Computed values

crystal  symmetry  case  theory  remark  result  measured
GaAl$_3$Sb$_4$  I$\bar{4}$2m  neutral vacant Sb site, 32-atom simulation cell, with respect to the elemental phases  r2SCAN  doubtful  formation energy 3.52 eV  -
BaBe2ZnB2O6F2  P-3  N substituting for O, 5.56% N  r2SCAN  -  net spin moment of the cell 1 μB; largest spin moment on one atom 0.493 μB  -
CoPtF$_6$  P$\bar{3}$1c  Cr-on-Co substitution, 25% Cr-doped  TASK  -  net spin moment of the cell 13 μB; largest spin moment on one atom 3.168 μB  -
Co2HfSi2  I4/mmm  Cu substituting for Si, 1 in 10  AM05  doubtful: it includes the strain energy of another functional's geometry  substitution energy 2.41 eV  -
Ba$_3$Ca$_3$As$_2$P$_4$  P$\bar{6}$2m  Sb-on-As substitution, 1 out of 6  PBEsol  -  substitution energy 0.28 eV  -
Ca2TiPb3O10  P-1  -  LDA+U  -  mean electron effective mass 0.29 m_e  -
Y$_6$LaSbO$_{12}$  R$\bar{3}$  -  PBEsol  -  volume 15.2 Å³/atom  -
TaFeB$_4$  P6/mmm  (11$\bar{2}$0) slab, film thickness 7.7 Å  PET-OMat-S (machine-learned potential)  -  surface energy 2.26 J/m2  -
HfPt$_2$Cu  Pmmn  (1 0 0) slab, film thickness 9.1 Å  PBEsol  -  work function 4.91 eV  -
W$_2$Fe$_3$P  P6$_3$/mmc  -  SevenNet-0 (machine-learned potential)  -  volume 12.1 Å³/atom  -
MgPd$_5$Al$_4$  P4/mmm  (1 0 1) slab, film thickness 8.9 Å  PBEsol  -  work function 4.25 eV  -
sodium permanganate (NaMnO$_4$)  P2$_1$/c  neutral vacant Mn site, 24-atom simulation cell, with respect to the elemental phases  SCAN+rVV10  doubtful: it includes the strain energy of another functional's geometry  formation energy 6.63 eV  -
Hf2WIrO8  Cmm2  -  MACE-MPA-0 (machine-learned potential)  -  volume 12.2 Å³/atom  -
Bi$_2$Sb$_2$S$_3$Te$_3$  C2/m  neutral vacant Te site (6-fold site), 30-atom simulation cell, with respect to the elemental phases  r²SCAN+D3(BJ)  -  formation energy 1.74 eV  -
keithconnite (Pd$_{20}$Te$_7$)  -  Mo-on-Pd substitution (site 1 of 4), 1 out of 20  r²SCAN+SOC  -  density of states within about 0.4 eV of the Fermi level 0.495 states/eV per atom  -
stannite Cu$_2$ZnSiTe$_4$  I$\bar{4}$2m  I-on-Te substitution, 1 out of 16  r2SCAN  -  lattice constant a 6.009 Å; lattice constant c 11.95 Å; mean distance from the doped site to its 4 nearest neighbours 2.759 Å; change in volume per atom 1.398 %  -
Pd6CuBi  P4/mmm  -  r2SCAN  -  lattice constant a 4.034 Å; lattice constant c 7.713 Å  -
Ca$_2$SnS$_4$  Pbam  (1 0 0) slab, film thickness 14.1 Å  r²SCAN+D3(BJ)  -  electron affinity 4.80 eV  -
MgAg$_2$GeTe$_4$  I$\bar{4}$2m  (1 0 0) slab, film thickness 6.3 Å  WC  -  electron affinity 3.98 eV  -
Zr$_3$TiS$_8$  R$\bar{3}$m  2D sheet, 3 layers thick  HSE12s  -  theoretical smallest direct gap 1.458 eV  -
Sc$_3$Mn$_2$IrSn$_2$Ge  Pm  -  N12  -  density of states within about 0.4 eV of the Fermi level 0.816 states/eV per atom; spin polarisation near the Fermi level -34.44 %; largest spin moment on one atom 2.546 μB; energy of mixing from Sc3Mn2IrGe3 and Sc3Mn2IrSn3 in the Amm2 structure 21.95 meV/atom  -
YRh$_4$Si$_2$  P4$_2$/mnm  Ga-on-Si substitution, 1 out of 8  optB88-vdW  doubtful: it includes the strain energy of another functional's geometry  substitution energy 0.86 eV  -
Ir$_2$NiCu$_2$Al$_5$  Amm2  (0 1 0) slab, film thickness 8.3 Å  HISS  doubtful: it includes the strain energy of another functional's geometry  surface energy 1.58 J/m2  -
CrIr$_2$Rh  I4/mmm  (1 0 0) slab, film thickness 5.7 Å  r2SCAN  doubtful: it includes the strain energy of another functional's geometry  surface energy 2.86 J/m2  -
fcc iridium  -  -  HSE03  -  density of states within about 0.2 eV of the Fermi level 0.769 states/eV per atom; mean Fermi velocity 9.100 10⁵ m/s  -
SnGe$_9$  I$\bar{4}$m2  Bi-on-Sn substitution, 1 out of 5  PET-OMat-S (machine-learned potential)  -  substitution energy 0.64 eV  -
MgAl2SnO6  R3  -  MACE-MPA-0 (machine-learned potential)  -  volume 10.1 Å³/atom  -
Y$_3$PdAl$_3$Si$_2$  P$\bar{6}$2m  (10$\bar{1}$0) slab, film thickness 11.8 Å  mBEEF  doubtful: it includes the strain energy of another functional's geometry  surface energy 1.14 J/m2  -
MgPd$_3$Au$_3$  P6$_3$/m  (0001) slab, film thickness 9.3 Å  r2SCAN  -  mean distance to the nearest neighbour 2.777 Å; distance between the film's outermost nuclei 7.140 Å; shortest distance between two atoms 2.773 Å  -
SnGeSb4Te8  Pm  neutral Te vacancy (site 2 of 8), 28-atom cell, from the pure elements  rVV10  -  formation energy 1.48 eV  -
CoCu$_2$Al$_4$  Cm  (0 1 0) slab, film thickness 4.1 Å  PBEsol+SOC  -  net magnetic moment 0.14 μB/atom  -
monoclinic cobalt metagermanate  -  -  TASK  -  largest spin moment on one atom 2.734 μB  ordered moment 4.39 μB (single crystal, for Co, 3 K, single-crystal neutron diffraction)